First-principles data

1. Mo2Sb3 (space group #12): r²SCAN V/N 21.2 Å³/atom
2. Bi25GaO39 (space group #1): r²SCAN V/N 16.5 Å³/atom
3. Ba3RhGa3 (space group C2/m): r²SCAN V/N 30.6 Å³/atom
4. MnNi2Pt (space group #123): r²SCAN V/N 12.6 Å³/atom
5. Cs2ZnVS4 (space group #70): r2SCAN+rVV10 V/N 29.6 Å³/atom
6. Cs2Hg2GeI4 (space group #139): r2SCAN+rVV10 V/N 38.5 Å³/atom
7. HfCo6Si4 (space group #187): r²SCAN V/N 11.6 Å³/atom
8. AgSnSe2 (space group #123): r²SCAN V/N 23.3 Å³/atom
9. Zr3Co2Ga3 (space group #63): r²SCAN V/N 16.7 Å³/atom
10. CaNi2Ge (space group #194): r²SCAN V/N 17.4 Å³/atom
11. CaPtSn3 (space group #107): r²SCAN V/N 25.6 Å³/atom
12. Zn15In (space group #187): r²SCAN V/N 15.5 Å³/atom
13. Sr4LaMn5O13 (space group #10): r2SCAN+U V/N 12.5 Å³/atom
14. Pd8AuTe2 (space group #12): r²SCAN V/N 16.9 Å³/atom
15. BaPd2F11 (space group I4/mcm): r²SCAN V/N 16.6 Å³/atom
16. KLiTl2Cl8 (space group #82): r2SCAN+rVV10 V/N 26.8 Å³/atom
17. Y2ScSnC (space group #123): r²SCAN V/N 21.8 Å³/atom
18. Li5Au2Tl (space group #139): r²SCAN V/N 16.7 Å³/atom
19. EuCoTeO6 (space group P-31c): r2SCAN+U V/N 12.3 Å³/atom
20. Y2ScCSb (space group #123): r²SCAN V/N 21.6 Å³/atom
21. YCuGa4 (space group #63): r²SCAN V/N 17.4 Å³/atom
22. Co4InGe6 (space group #121): r²SCAN V/N 14.9 Å³/atom
23. Ra4AsI5 (space group Immm): r2SCAN+rVV10 V/N 49.3 Å³/atom
24. Ca6Ge2NS (space group #14): r2SCAN+rVV10 V/N 24.7 Å³/atom
25. Ca3Pd2Bi3 (space group Cmcm): r2SCAN+rVV10 V/N 25.9 Å³/atom
26. Cr2PdPt5 (space group #55): r²SCAN V/N 14.9 Å³/atom
27. Ba2Ag4GeSb3 (space group P-4m2): r2SCAN+rVV10 V/N 25.8 Å³/atom
28. La2MnPt4Sb3 (space group #115): r²SCAN V/N 22.1 Å³/atom
29. LaGeBO5 (space group P31): r²SCAN V/N 12.2 Å³/atom; vs experiment: volume = 12.23 Å³/atom (diffraction)
30. GdCCl (space group #12): r2SCAN+rVV10 V/N 20.3 Å³/atom
31. Ba4Pt5P5 (space group #63): r²SCAN V/N 22.1 Å³/atom
32. LaHf2Pd9 (space group P4/mmm): r²SCAN V/N 16.6 Å³/atom